First-principles data

double perovskite Ca2MnWO6, Nb replacing W (Nb_W), on 1 of 4 sublattice sites by HSE06 (remark: not the ground state; doubtful) → computed max. energy gap near E$_{F}$ 1.695 eV
ordered Ga$_{0.125}$Al$_{0.875}$As (space group Amm2) by rVV10 → computed max. energy gap near E$_{F}$ 1.433 eV, computed HOMO-LUMO gap 1.433 eV
B1 silver bromide, point defect Cl$_\text{Br}$, sublattice concentration 1/16 by PBEsol0 → computed max. energy gap near E$_{F}$ 2.514 eV, computed HOMO-LUMO gap 2.514 eV; vs experiment: undoped AgBr (Fm-3m): band gap 2.71 eV (single crystal, indirect, cryogenic temperature)
Mg8PSe7 (space group Cm), far pair by r²SCAN → computed max. energy gap near E$_{F}$ 2.058 eV, computed HOMO-LUMO gap 0.809 eV
Hg$_{2}$Zn$_{2}$S$_{3}$Se (space group Pm) by evGW0@PBEsol → computed max. energy gap near E$_{F}$ 0.903 eV, computed HOMO-LUMO gap 0.903 eV
tetragonal hafnium oxide, point defect Co$_\text{Hf}$, doped with 12.5% cobalt by HISS (remark: doubtful) → computed max. energy gap near E$_{F}$ 3.285 eV; vs experiment: undoped HfO2 (amorphous): band gap 5.7 eV (electron energy loss spectroscopy)
alpha-K$_{2}$Bi$_{8}$Se$_{13}$, point defect Sb$_\text{Bi}$ (site 2 of 4), sublattice concentration 1/16 by HSE06 → computed max. energy gap near E$_{F}$ 1.255 eV, computed HOMO-LUMO gap 1.255 eV; vs experiment: undoped K2Bi8Se13 (β, P21/m): band gap 0.59 eV (298 K)
Ag$_{2}$SnSe$_{3}$ (space group Cm), point defect In$_\text{Sn}$, sublattice concentration 1/6 by r²SCAN → computed max. energy gap near E$_{F}$ 0.205 eV, computed HOMO-LUMO gap 0.000 eV; vs experiment: undoped Ag2SnSe3 (phase not stated): band gap 0.84 eV (77 K, photoelectric measurements)
Ag3NO3Se (space group R3c), Ge substituting for Se, 1 in 4 by DD-r2SCANH (remark: doubtful) → computed max. energy gap near E$_{F}$ 1.143 eV
NaMg$_{2}$InSe$_{4}$ (space group I$\bar{4}$2m), point defect Ga$_\text{In}$, sublattice concentration 1/5 by vdW-DF3-opt2 → computed max. energy gap near E$_{F}$ 1.920 eV, computed HOMO-LUMO gap 1.920 eV
ZnTe (zinc telluride) (space group P6$_{4}$22), point defect Ca$_\text{Zn}$, sublattice concentration 1/12 by GGA-PBEsol → computed max. energy gap near E$_{F}$ 0.480 eV, computed HOMO-LUMO gap 0.480 eV; vs experiment: undoped ZnTe (F-43m): band gap 2.26 eV
Cs$_{2}$PdHgCl$_{6}$ (space group I4/mmm), point defect K$_\text{Cs}$, sublattice concentration 1/6 by RS-DDH → computed max. energy gap near E$_{F}$ 2.980 eV, computed HOMO-LUMO gap 2.980 eV
TlSnGaF$_{6}$ (space group P3), point defect Pb$_\text{Sn}$, sublattice concentration 1/6 by DD-PBE0 → computed max. energy gap near E$_{F}$ 7.022 eV, computed HOMO-LUMO gap 7.022 eV
InGa$_{4}$Al$_{3}$Se$_{8}$ (space group P3m1) by rVV10 → computed max. energy gap near E$_{F}$ 0.621 eV, computed HOMO-LUMO gap 0.621 eV
CuHfNS (space group R$\bar{3}$m), point defect P$_\text{S}$, sublattice concentration 1/8 by HSE06 → computed max. energy gap near E$_{F}$ 1.177 eV, computed HOMO-LUMO gap 0.000 eV
SnO (tin monoxide) (space group Pca2$_{1}$), point defect Cu$_\text{Sn}$, sublattice concentration 1/16 by HSE06 (remark: doubtful) → computed max. energy gap near E$_{F}$ 1.547 eV; vs experiment: undoped SnO (P4/nmm): band gap 0.7 eV